Nb3Te4 (P63/m), +1.5% biaxial strain in the (0001) plane / GGA-PBE / lattice constant a: 10.95 Å / lattice constant c: 3.597 Å / density: 7.013 g/cm³ / mean distance to the nearest neighbour: 2.803 Å / shortest distance from Te to its first shell of neighbours: 2.784 Å / longest distance from Te to its first shell of neighbours: 3.032 Å; vs measured: unstrained Nb3Te4 (P63/m): a = 10.671, c = 3.647 Å
AsCl4N2P (Cm), under uniaxial strain of +4.5% in the [010] direction / PBE+D3(BJ) / lattice constant a: 6.690 Å / lattice constant b: 12.01 Å / lattice constant c: 4.954 Å / density: 2.300 g/cm³ / mean distance to the nearest neighbour: 1.861 Å / shortest distance from As to its first shell of neighbours: 1.743 Å
Hg2La (P6/mmm), (0001) biaxial strain, ε = -1% / r²SCAN / lattice constant a: 4.966 Å / lattice constant c: 3.726 Å / density: 11.27 g/cm³ / mean distance to the nearest neighbour: 3.051 Å / shortest distance from La to its first shell of neighbours: 3.419 Å / longest distance from La to its first shell of neighbours: 3.726 Å; vs measured: unstrained Hg2La (AlB2 type, P6/mmm): a = 4.958, c = 3.64 Å
ordered Sn0.5Si0.5O2 (P2), (001) biaxial strain, ε = +2% / GGA-PBE / lattice constant a: 5.970 Å / lattice constant b: 5.247 Å / lattice constant c: 9.391 Å / density: 3.570 g/cm³ / mean distance to the nearest neighbour: 1.725 Å / shortest distance from Si to its first shell of neighbours: 1.625 Å
CrTiSiN (R3m), -2% biaxial strain in the (0001) plane / GGA-PBEsol / lattice constant a: 2.843 Å / lattice constant c: 19.02 Å / density: 5.312 g/cm³ / mean distance to the nearest neighbour: 2.116 Å / shortest distance from Cr to its first shell of neighbours: 1.918 Å / longest distance from Cr to its first shell of neighbours: 1.918 Å
MnS2 (Pnma), +0.8% biaxial strain in the (001) plane / GGA-PBEsol / lattice constant a: 11.54 Å / lattice constant b: 3.288 Å / lattice constant c: 4.983 Å / density: 4.183 g/cm³ / mean distance to the nearest neighbour: 2.254 Å / shortest distance from S to its first shell of neighbours: 2.229 Å; vs measured: unstrained MnS2 (hauerite (pyrite type), Pa-3): density = 3.463 g/cm³ (natural mineral, specific gravity)
ordered Rb0.5K0.5Br0.5I0.5 (P4/mmm), (001) biaxial strain, ε = +3.6% / GGA-PBE / lattice constant a: 5.192 Å / lattice constant c: 7.131 Å / density: 2.863 g/cm³ / mean distance to the nearest neighbour: 3.566 Å / shortest distance from Br to its first shell of neighbours: 3.566 Å / longest distance from Br to its first shell of neighbours: 3.671 Å
ordered InSe0.5S0.5 (P-6m2), P-6m2 configuration, 33% heteroatomic pairs / PBE+D3(BJ) / lattice constant a: 3.960 Å / lattice constant c: 16.36 Å / density: 5.094 g/cm³ / mean distance to the nearest neighbour: 2.598 Å
8H-silicon carbide / r²SCAN / lattice constant a: 3.079 Å / lattice constant c: 20.14 Å / density: 3.222 g/cm³ / mean distance to the nearest neighbour: 1.885 Å; vs measured: a = 3.078, c = 20.108 Å (8H); SiC (phase not stated): density = 3200 kg/m³ (filament)
YBi2O4Cl (P4/mmm), +1.5% uniaxial strain along [001] / GGA-PBE / lattice constant a: 3.890 Å / lattice constant c: 9.221 Å / density: 7.216 g/cm³ / mean distance to the nearest neighbour: 2.419 Å / shortest distance from Bi to its first shell of neighbours: 2.251 Å / longest distance from Bi to its first shell of neighbours: 2.251 Å; vs measured: unstrained YBi2O4Cl (P4/mmm): a = 3.85, c = 8.884 Å (synchrotron powder XRD)
Cd3Ga2O6 (R3m), +3% uniaxial strain along [11-20] / GGA-PBEsol / lattice constant a: 3.302 Å / lattice constant c: 45.28 Å / density: 6.511 g/cm³ / mean distance to the nearest neighbour: 2.041 Å / shortest distance from O to its first shell of neighbours: 1.917 Å / longest distance from O to its first shell of neighbours: 2.206 Å
Ba2F3N3Zr2 (P4mm), (001) biaxial strain, ε = -1% / GGA-PBE / lattice constant a: 4.267 Å / lattice constant c: 9.564 Å / density: 5.304 g/cm³ / mean distance to the nearest neighbour: 2.251 Å / shortest distance from N to its first shell of neighbours: 1.917 Å / longest distance from N to its first shell of neighbours: 2.164 Å